DFT results

Experiment gives CrP (Pnma) a volume of 12.47 Å³/atom (diffraction). At the PET-MAD-S 1.6 (machine-learned potential) level, CrP in P6$_{3}$/mmc shows a mean atomic volume of 12.1 Å3/atom.
According to WC, Ru2PtAgAl in I4mm (+1.5% uniaxial strain along [110]) has a DOS within ~0.2 eV of E$_{F}$ of 1.148 states/eV per atom and a uniaxial stress (tension positive) of 2.397 GPa.